{"formula": "B19 TiPd", "sg": "Pmma", "xc": "optB88-vdW", "formation energy [eV per atom]": -0.57}
{"formula": "Ga7InN8", "sg": "Cmmm", "xc": "PBE", "remark": "doubtful: the gap is so narrow that the bands may be crossed or inverted", "calculated band gap [eV]": 0.13}
{"formula": "trigonal Sn₂O", "sg": "P-3m1", "xc": "MACE-MPA-0 (machine-learned potential)", "volume [Å³ per atom]": 20.3}
{"formula": "ThCr2Si2-type LuIr₂Si₂", "xc": "PBEsol", "volume [Å³ per atom]": 15.9}
{"formula": "white tin (Sn)", "lab value": "volume = 27.05 Å³/atom (diffraction)", "xc": "rVV10", "volume [Å³ per atom]": 29.6}
{"formula": "hexagonal BTaC₂", "sg": "P6₃mc", "xc": "PBE", "volume [Å³ per atom]": 10.5}
{"formula": "TaMoSe2Te2", "sg": "P3m1", "case": "+2.4% biaxial strain in the (0001) plane", "xc": "TPSS", "density of states within about 0.2 eV of the Fermi level [states/eV per atom]": 0.520}
{"formula": "trigonal SrNbSbS₆", "sg": "P312", "case": "under uniaxial strain of +3% in the [0001] direction", "xc": "MACE-MPA-0 (machine-learned potential)", "energy relative to the unstrained cell [meV/atom]": 2.036, "uniaxial stress, positive in tension [GPa]": 0.844}
{"formula": "WC-type NbN", "case": "under an applied pressure of 10 GPa", "xc": "r2SCAN", "density of states within about 0.2 eV of the Fermi level [states/eV per atom]": 0.087}
{"formula": "trigonal SnSi₅C₆", "sg": "P3m1", "case": "under uniaxial strain of -2% in the [1-100] direction", "xc": "PBEsol", "lattice constant a [Å]": 3.116, "lattice constant c [Å]": 15.61, "density [g/cm³]": 4.138, "mean distance to the nearest neighbour [Å]": 1.894, "shortest distance from Sn to its first shell of neighbours [Å]": 2.041, "longest distance from Sn to its first shell of neighbours [Å]": 2.188}
{"formula": "hexagonal CuGaO₂", "sg": "P-6m2", "xc": "PBEsol", "mean Fermi velocity [10⁵ m/s]": 2.803, "spin polarisation near the Fermi level [%]": -37.72}
{"formula": "trigonal ReMoSSe₃", "sg": "P3m1", "xc": "LDA", "remark": "doubtful: it includes the strain energy of another functional's geometry", "formation energy [eV per atom]": -0.50}
{"formula": "tetragonal WMoO₆", "sg": "P4/mmm", "case": "under an applied pressure of 2.5 GPa", "xc": "PBE", "remark": "doubtful", "density of states within about 0.2 eV of the Fermi level [states/eV per atom]": 0.082}
{"formula": "monoclinic Hf₃TiSe₈", "sg": "C2/m", "case": "[100]–[010] shear strain: +1.5%", "xc": "r2SCAN+D3(BJ)", "calculated band gap [eV]": 0.30}
{"formula": "orthorhombic AlGaPAs", "sg": "Pmc2₁", "case": "under an applied pressure of 2 GPa", "xc": "PBEsol", "volume [Å³ per atom]": 21.0}
{"formula": "bcc Ni", "lab value": "Ni (Fm-3m): density = 8.902 g/cm³ (at STP); Ni (bcc, Im-3m): a = 2.82 Å (film, for GaAs(001), epitaxial on GaAs(001), grown at 170 K)", "xc": "LDA", "density [g/cm³]": 9.694, "mean distance to the nearest neighbour [Å]": 2.355, "lattice constant a [Å]": 2.719, "mean distance from the Ni site to its 8 nearest neighbours [Å]": 2.355}
{"formula": "orthorhombic Ta₂O₅", "sg": "Pbam", "lab value": "Ta2O5 (phase not stated): formation enthalpy = -2091.6 kJ/mol (298 K)", "xc": "r2SCAN", "formation energy [eV per atom]": -3.00}
{"formula": "alpha-WB", "lab value": "volume = 10.27 Å³/atom (diffraction)", "xc": "r2SCAN", "volume [Å³ per atom]": 10.4}
{"formula": "γ-GaSe", "sg": "R3m", "case": "+2% biaxial strain in (0001), no Poisson relaxation", "lab value": "unstrained GaSe (γ, R3m): highest zone-centre phonon = 307.4 cm⁻¹ (single crystal, 298 K, A1 mode, Raman scattering)", "xc": "PBE+D3(BJ)", "remark": "without LO-TO splitting", "highest zone-center phonon frequency [cm⁻¹]": 300}
{"formula": "monoclinic CoNiF₄", "sg": "P2₁/c", "case": "under uniaxial strain of -0.75% in the [010] direction", "xc": "PBEsol", "net magnetic moment [μB per atom]": 0.00}
{"formula": "BaCoPO5", "sg": "C2", "xc": "PBE+U", "largest spin moment on one atom [μB]": 2.930}
{"formula": "Co3PdSiGe", "sg": "Pm", "xc": "r2SCAN", "net magnetic moment [μB per atom]": 0.46}
{"formula": "trigonal YAlN₂", "sg": "P3m1", "xc": "HSE06@PBE", "calculated band gap [eV]": 2.71}
{"formula": "trigonal GaAlAsSb", "sg": "P3m1", "case": "keeping the GaAlPSb lattice", "xc": "PET-OMat-S (machine-learned potential)", "shear modulus (Hill average) [GPa]": 31.67, "Young's modulus (Hill average) [GPa]": 82.53, "elastic constant C11 [GPa]": 118.7, "elastic constant C12 [GPa]": 52.21, "elastic constant C13 [GPa]": 38.19, "elastic constant C33 [GPa]": 134.3}